Calculations on a (010)-oriented AuIn$_{2}$Sb$_{3}$ surface (Imm2) (d$_{slab}$ = 20.9 Å) with PBE yield a density of states within about 0.2 eV of the Fermi level of 0.517 states/eV per atom.
Calculations on CaH$_{2}$ (calcium dihydride) (Fm-3m) with SevenNet-0 (machine-learned potential) yield a volume of 13.2 Å³ per atom. As measured, CaH2 (Pnma) has a volume of 12.23 Å³/atom (293 K, diffraction).
Calculations on a nanosheet of PbO (plumbous oxide) (Pmn2$_{1}$) (4-layer) with PBE+D3(BJ) (remark: doubtful) yield an electron effective mass of 0.27 electron masses.
Calculations on a neutral aluminum vacancy ($\mathrm{V_{Al}}$) (site 3 of 7) in Al$_{7}$P$_{6}$As (Cm) (42 atoms per supercell) with WC (remark: doubtful) yield a net spin moment of the cell of 0.500 μB and a largest spin moment on one atom of 0.056 μB.
Calculations on B substituting for Si (site 2 of 9) in GeSi3 (Cm) (5.56% B) with PBEsol yield a lattice constant a of 20.01 Å, a lattice constant b of 3.824 Å, a lattice constant c of 6.646 Å, a mean distance from the doped site to its 4 nearest neighbours of 2.092 Å and a change in volume per atom of -3.765 %.
With PET-OMAD-S+D3(BJ) (machine-learned potential), we obtain for ordered GeS$_{1.75}$Se$_{0.25}$ (P3m1) an elastic constant C44 of 13.28 GPa and a highest zone-centre vibration of the computed cell of 408.1 cm⁻¹.
With LDA, we obtain for an antimony substitutional on silicon ($\mathrm{Sb_{Si}}$) (3-fold site) in Si$_{2}$CGe (R3m) (Sb doping level: 25%) a density of states within about 0.4 eV of the Fermi level of 0.250 states/eV per atom.
Calculations on a (111)-oriented delta-titanium(II) hydride surface (Fm-3m) (d$_{slab}$ = 17.9 Å) with LDA yield a work function of 4.63 eV.
Calculations on Ta$_{2}$ScLaO$_{8}$ (Cm) with PBEsol (remark: doubtful) yield a hole mass (harmonic mean over directions) of 4.304 m_e.
With HSE06@PBE, we obtain for cubic SrF2 (Fm-3m) a theoretical smallest direct gap of 8.903 eV.
Calculations on a (11-20)-oriented ordered Mg$_{0.5}$Zn$_{0.5}$O surface (P3m1) (d$_{slab}$ = 9.9 Å) with LDA yield an ionization energy of 6.11 eV.
Calculations on Hg$_{2}$Cd$_{3}$S$_{3}$Se$_{2}$ (R3m) with PBE yield a formation energy of -0.45 eV per atom.